DFT results

β-GaS [P6$_{3}$/mmc], two-dimensional crystal, 4 layers by HSE → calculated E$_{g}$^dir 2.835 eV; vs experiment: bulk GaS (P63/mmc): smallest direct gap 2.92 eV (modulated reflectance at room temperature)
ilmenite-type MgGeO$_{3}$, (11$\bar{2}$0) face, 9.9 Å film by PBE0@PBE → calculated E$_{g}$^dir 5.132 eV; vs experiment: bulk MgGeO3 (Pbca): optical gap 5.68 eV (polycrystal, 295 K, diffuse reflectance)
AlIn$_{2}$P$_{2}$Sb [Imm2], (100) face, 8.4 Å film by HSE06@PBE → calculated E$_{g}$^dir 1.701 eV
Bi$_{3}$SbTe$_{6}$ [Pm], two-dimensional crystal, 1 layer by HSE06@PBE → calculated E$_{g}$^dir 1.563 eV
SnCdNa$_{2}$Se$_{4}$ [C2/m], (010) face, 9.9 Å film by GGA-PBEsol → calculated E$_{g}$^dir 0.501 eV
rutile HfO$_{2}$, (001) face, 8.0 Å film by HSE06@PBE → calculated E$_{g}$^dir 4.830 eV; vs experiment: bulk HfO2 (phase not stated): smallest direct gap 5.9 eV
GeSb$_{2}$Se$_{2}$Te$_{2}$ [R3m] by PBE+D2 → calculated E$_{g}$^dir 0.373 eV
InTe [P63/mmc] by TPSS → calculated E$_{g}$^dir 0.388 eV; vs experiment: InTe (P63/mmc): band gap 2.1 eV (film, 1 layer, scanning tunnelling spectroscopy)
H$_{4}$SnN$_{2}$F$_{2}$ [C2/m] by HSE06@PBE → calculated E$_{g}$^dir 4.677 eV
beta-Si$_{3}$N$_{4}$ by PBEsol+D3(BJ) → calculated E$_{g}$^dir 4.345 eV; vs experiment: Si3N4 (c (cubic), Fd-3m): band gap 4.8 eV
MgScGaO4 [R3m], (11-20) surface, 8.2 Å film by HSE (remark: doubtful: the cells may differ in a second way, such as a distortion that only some of them made, so their differences needn't come from the stated change) → calculated E$_{g}$^dir 4.599 eV
K$_{3}$Cl$_{2}$Br [Immm] by GGA-PBE → calculated E$_{g}$^dir 4.624 eV
Al$_{2}$InP$_{2}$As [Imm2] by GGA-PBEsol → calculated E$_{g}$^dir 1.150 eV
PbSn$_{4}$S$_{3}$Te$_{2}$ [R3m], (11$\bar{2}$0) face, 4.3 Å film by GGA-PBE → calculated E$_{g}$^dir 1.229 eV
BiSb$_{3}$S$_{3}$Te$_{3}$ [Cm], two-dimensional crystal, 1 layer by HSE06@PBE → calculated E$_{g}$^dir 1.354 eV
B1 BaSe by r²SCAN → calculated E$_{g}$^dir 2.592 eV; vs experiment: smallest direct gap 3.66 eV (NaCl type, single crystal, 2 K, direct gap at X point)
PtNa$_{2}$O$_{2}$ [Immm], (010) face, 9.3 Å film by GGA-PBE (remark: doubtful: the gap is so narrow that the bands may be crossed or inverted) → calculated E$_{g}$^dir 0.098 eV
MgHfTiO5 [C2/m], (100) surface, 10.0 Å film by HSEsol → calculated E$_{g}$^dir 4.176 eV
CdMgSSe [R3m] by HSE → calculated E$_{g}$^dir 2.768 eV
AlInCdO$_{4}$ [R3m] by GGA-PBE → calculated E$_{g}$^dir 1.066 eV
AlYO$_{3}$ [R$\bar{3}$c], (11$\bar{2}$0) face, 10.5 Å film by GGA-PBEsol → calculated E$_{g}$^dir 4.108 eV
β-Li2SO4 [P21/c], (100) surface, 8.1 Å film by LDA → calculated E$_{g}$^dir 5.909 eV
Cd$_{3}$SeS$_{2}$ [Cmc2$_{1}$], (110) face, 18.8 Å film by HSE06@PBE → calculated E$_{g}$^dir 2.139 eV
Zn$_{3}$MgO$_{4}$ [P3m1], (11$\bar{2}$0) face, 4.8 Å film by LDA → calculated E$_{g}$^dir 1.868 eV; vs experiment: Mg0.25Zn0.75O (alloy, wurtzite, P63mc): band gap 3.8 eV (film, 300 K, optical absorption)
Sn$_{3}$S$_{4}$Se$_{2}$ [C2/m], two-dimensional crystal, 1 layer by vdW-DF-C09 → calculated E$_{g}$^dir 0.919 eV
ZnMg$_{5}$O$_{6}$, thin film exposing the (100) face, about 13 Å thick, with Cd for the outermost Mg by GGA-PBEsol → calculated E$_{g}$^dir 0.469 eV
AlInSb$_{2}$ [R3m], (11$\bar{2}$0) face, 9.1 Å film by HSE06@PBE → calculated E$_{g}$^dir 1.485 eV
MgSrO$_{2}$ [Pnma] by PBE0@PBE → calculated E$_{g}$^dir 5.514 eV
cubic GaN, (110) face, 11.1 Å film by HSE06@PBE → calculated E$_{g}$^dir 2.823 eV; vs experiment: bulk GaN (zincblende, F-43m): band gap 3.27 eV (direct)
AlGaO3 [R3c], (11-20) surface, 9.8 Å film by PBEsol+D3(BJ) → calculated E$_{g}$^dir 2.224 eV; vs experiment: AlGaO3 (alloy, R-3c): band gap 6.45 eV (film, XPS energy-loss onset)
LaNbO4 [I41/a], (001) surface, 5.9 Å film by GGA-PBE → calculated E$_{g}$^dir 4.260 eV; vs experiment: LaNbO4 (C2/c): optical gap 4.35 eV (from a fit that allows for excitons, at an unstated temperature, by diffuse reflectance, on a powder)
TiZrO$_{4}$ [I$\bar{4}$m2], (100) face, 3.9 Å film by GGA-PBE → calculated E$_{g}$^dir 3.837 eV; vs experiment: bulk TiZrO4 (alloy, Pbcn): band gap 3.65 eV (diffuse reflectance at room temperature)